[AM05] body-centered tetragonal In: V/N = 25.9 Å³/atom; vs observed: volume = 26.02 Å³/atom (diffraction)
[MACE-MPA-0+D3(BJ) (machine-learned potential)] CaInO2Cl (space group C2/m) (remark: without LO-TO splitting): highest optical phonon frequency at Γ = 559 1/cm
[HSE12s] CsO4Br (space group I41/amd): calculated lowest direct bandgap = 6.262 eV
[BLYP] FeIr2Pt (space group I-4m2), (100) surface, 3.8 Å film: calculated electronic band gap = 0.00 eV
[r²SCAN] SiO2 (space group I-42d), Mg substituting for Si, 1 in 16 (remark: doubtful): energy of substitution = 7.40 eV
[r2SCAN+SOC] Sr6PtBi2 (space group P-62m), neutral Sr on the Bi site, pure-element reservoirs, 27-atom supercell (remark: doubtful: it includes the strain energy of another functional's geometry): ΔE_f = 3.99 eV
[BEEF-vdW] HfZr2TiN4 (space group I-4m2), neutral Hf-on-Ti antisite, 32-atom cell: near-Fermi-level density of states (DOS, window half-width ≈ 0.4 eV) = 0.388 states/eV per atom
[r²SCAN] Ba2MgAl7 (space group P-4m2): near-Fermi-level density of states (DOS, window half-width ≈ 0.4 eV) = 0.271 states/eV per atom